First-principles data

When AgBGeS4 [I-4] is calculated with WC, the calculated minimum direct band gap is 1.938 eV. When TiBaSe₃ [I4/mcm, tetragonal] (at the lattice parameters of BaZrSe₃) is calculated with HSE, the calculated minimum direct band gap is 0.668 eV. As measured, unstrained TiBaSe3 (P31c) has a band gap of 0.2 eV (lowest absorption edge in polarised infrared transmission). We ran r²SCAN on high-pressure clinoenstatite (MgSiO₃) (under +3.6% shear between [001] and [010]) and found that its calculated minimum direct band gap is 5.681 eV. When unstrained MgSiO3 (enstatite, Pbca) is measured, the band gap is 8.8 eV (300 K, normal-incidence specular reflectance). We ran HSE on HfMgO₃ [R3̄, rhombohedral] and found that its calculated minimum direct band gap is 6.812 eV. We ran HSE12s on TaNi₂ScO₆ [R3, rhombohedral] and found that its calculated minimum direct band gap is 5.724 eV, its reciprocal of the direction-averaged inverse hole effective mass is 2.495 m₀ and its maximum atom-resolved spin moment is 1.787 μ_B. When chalcopyrite ZnSiP₂ is calculated with revPBE0, the calculated minimum direct band gap is 2.720 eV. Experimentally, it has a smallest direct gap of 2.96 eV (300 K, electroreflectance). We ran HSE on AlGa₇As₂Sb₆ [Pm, monoclinic] (biaxial ε∥ = +0.8%, (001) plane) and found that its calculated minimum direct band gap is 0.397 eV. We ran r2SCAN+D3(BJ) on Ag₂TeCl₆ [R3̄, rhombohedral] (biaxial ε∥ = +0.5%, (112̄0) plane) and found that its calculated minimum direct band gap is 2.836 eV. We ran HSE on Mo₂W₂Se₃Te₅ [Cm, monoclinic] (pressure: 8 GPa) and found that its calculated minimum direct band gap is 1.331 eV. When γ-SeO₂ (under biaxial strain of -3% in the (001) plane, other dimensions fixed) is calculated with LDA, the calculated minimum direct band gap is 3.592 eV. We ran r2SCAN+D4 on C₁₂H₈N₂O₄ [P1̄, triclinic] (pressure: 2 GPa) and found that its calculated minimum direct band gap is 2.586 eV. When C₁₄H₈N₂Se₃ [Pca2₁, orthorhombic] (pressure: 8 GPa) is calculated with DSH (remark: doubtful: differences from other cells or methods may come from unequal k-meshes, smearings or other settings), the calculated minimum direct band gap is 2.105 eV. When Cu₂ThAs₂ [P3̄m1, trigonal] is calculated with r²SCAN, the calculated minimum direct band gap is 0.824 eV. We ran HSE on Bi₂Ca₄O [I4/mmm, tetragonal] and found that its calculated minimum direct band gap is 1.813 eV and its reciprocal of the direction-averaged inverse hole effective mass is 0.213 m₀. We ran HSE on hanawaltite (Hg₇O₃Cl₂) (biaxial ε∥ = -1%, (001) plane) and found that its calculated minimum direct band gap is 1.940 eV, its E_strain is 0.976 meV atom⁻¹ and its mean in-plane stress (negative in compression) is -0.662 GPa. When C₁₀H₁₄O₄Pt [P1̄, triclinic] (biaxial ε∥ = -0.8%, (001) plane) is calculated with HSE06+D3, the calculated minimum direct band gap is 3.697 eV, the E_strain is 0.351 meV atom⁻¹ and the mean in-plane stress (negative in compression) is -0.267 GPa. We ran revM11 on C₇H₉NO₂S [P1, triclinic] (biaxial ε∥ = +0.75%, (100) plane) and found that its calculated minimum direct band gap is 10.60 eV. We ran HSE on CaIn2Te4 [I422] and found that its calculated minimum direct band gap is 1.706 eV, its shear modulus (VRH average) is 9.17 GPa, its isotropic Young's modulus in the Voigt–Reuss–Hill (VRH) scheme is 24.67 GPa, its single-crystal elastic constant C11 is 30.29 GPa, its single-crystal elastic constant C12 is 28.05 GPa and its single-crystal elastic constant C13 is 13.51 GPa. We ran GW (G₀W₀@PBE) on AlB₅N₆ [P3m1, trigonal] (biaxial ε∥ = -2.4%, (101̄0) plane) and found that its calculated minimum direct band gap is 6.573 eV. When CsClF₂ [P6₃/mmc, hexagonal] is calculated with BLYP, the calculated minimum direct band gap is 2.936 eV. When BiAg₂LaO₂Se₂ [P4mm, tetragonal] is calculated with PBE0, the calculated minimum direct band gap is 1.966 eV. When MgBe4SSe4 [R3m] is calculated with EV93, the calculated minimum direct band gap is 3.476 eV. When Sn₂TiZr₂Se₁₀ [P3m1, trigonal] is calculated with HSE, the calculated minimum direct band gap is 1.062 eV. When SnAlAgS₄ [C2, monoclinic] is calculated with HSE, the calculated minimum direct band gap is 2.058 eV. We ran GLLB-SC on ScBiSn₂Se₂S₃ [Cm, monoclinic] and found that its calculated minimum direct band gap is 1.344 eV. We ran HSE on Ag₄ZnMgSi₂S₈ [Amm2, orthorhombic] and found that its calculated minimum direct band gap is 2.453 eV. We ran DD-RSH-CAM on ZnS [Cmcm, orthorhombic] and found that its calculated minimum direct band gap is 3.613 eV. In the lab, ZnS (zinc blende, F-43m) shows a band gap of 3.7 eV. We ran GGA-PBEsol on ZrBaO₃ [Pm3̄m, cubic] (at the lattice parameters of BaNpO₃) and found that its calculated minimum direct band gap is 3.174 eV. Experimentally, unstrained ZrBaO3 (cubic perovskite, Pm-3m) has a smallest direct gap of 4.89 eV (UV-visible transmittance). We ran HSE06+D3 on C₂Cl₄N₃P [Cmcm, orthorhombic] (under biaxial strain of +1% in the (001) plane, other dimensions fixed) and found that its calculated minimum direct band gap is 5.004 eV and its reciprocal of the direction-averaged inverse hole effective mass is 1.992 m₀. We ran HSE on Bi2Ge3O9 [P63/m] (+1% biaxial strain in the (0001) plane) and found that its calculated minimum direct band gap is 4.520 eV. We ran AK13 on Ca3HfSnO7 [I4mm] and found that its calculated minimum direct band gap is 4.611 eV. We ran HSE on ZnSnS₂ [P6₃mc, hexagonal] (at the lattice parameters of SnZnSe₂) and found that its calculated minimum direct band gap is 1.950 eV.